Measurements on Sc2O3 (Ia-3) find a band gap of 6.0 eV (approximate). With HSE06, we obtain for cubic Sc2O3 (Ia-3) a computed electronic band gap of 5.69 eV.
Experiment gives Na2Nb4O11 (C2/c) a band gap of 3.6 eV (powder). Calculations on Na2Nb4O11 (R-3c) with r2SCANh yield a computed electronic band gap of 4.00 eV.